Computed values

CdZnO2 (R-3m) was studied in PBE, where its volume per atom equals 11.7 Å³/atom.

intermetallic TaNbAl6 (Cmmm) (biaxial ε∥ = -2.25%, (010) plane) was studied in PBEsol, where its D(E) averaged from about 0.2 eV below to about 0.2 eV above EF equals 0.135 states/eV per atom, its energy difference ΔE with respect to the unstrained lattice equals 17.99 meV/atom and its average in-plane stress (σxx + σyy)/2 (tensile > 0) equals -8.595 GPa.

lead zinc oxide (PbZnO2) (P4mm) was studied in LDA, where its volume per atom equals 15.6 Å³/atom.

Sn3SiO8 (Immm) (biaxial ε∥ = +2.25%, (001) plane) was studied in PBEsol, where its me* equals 0.19 m0.

Measurements on unstrained NiSi2 (Fm-3m) find a volume of 13.17 Å³/atom (diffraction). Within PET-MAD-S 1.6 (machine-learned potential), nickel disilicide (Fm-3m) (biaxial ε∥ = +3%, (001) plane) is found to have a volume per atom of 13.4 Å³/atom.

Within PBE, indium scandium aluminum nitride (In2ScAlN4) (Cm) is found to have a volume per atom of 14.2 Å³/atom.

zirconium titanium nitride (ZrTiN2) (R-3m) was studied in PBE, where its D(E) averaged from about 0.2 eV below to about 0.2 eV above EF equals 0.408 states/eV per atom, its average Fermi velocity equals 6.627 10⁵ m/s and its relative energy vs. the C2/m polymorph equals -1.63 meV/atom.

Within PBE, hafnium silicate (C2) (at the lattice parameters of TiSiO4) is found to have a mean nearest-neighbor separation of 1.705 Å and a mean distance between the hafnium site and the 4 closest atoms of 1.945 Å.

Within PBEsol, Ga2AlBN4 (R3m) is found to have a reciprocal of the direction-averaged inverse hole effective mass of 0.543 m0.

Within rev-vdW-DF2, GeSnO2 (P4mm) is found to have a me* of 0.29 m0.

Within PBE, HgCuC2O6 (R-3) is found to have a volume per atom of 11.2 Å³/atom.

tungsten molybdenum sulfide (WMo3S8) (Imm2) (biaxial ε∥ = -0.75%, (010) plane) was studied in PBE+D3(BJ), where its unit cell dimension a equals 3.126 Å, its length of lattice vector b equals 24.23 Å, its cell parameter along the c axis equals 5.415 Å, its density ρ equals 5.897 g/cc, its mean nearest-neighbor separation equals 2.395 Å and its shortest W–X distance (X in the first shell) equals 2.395 Å.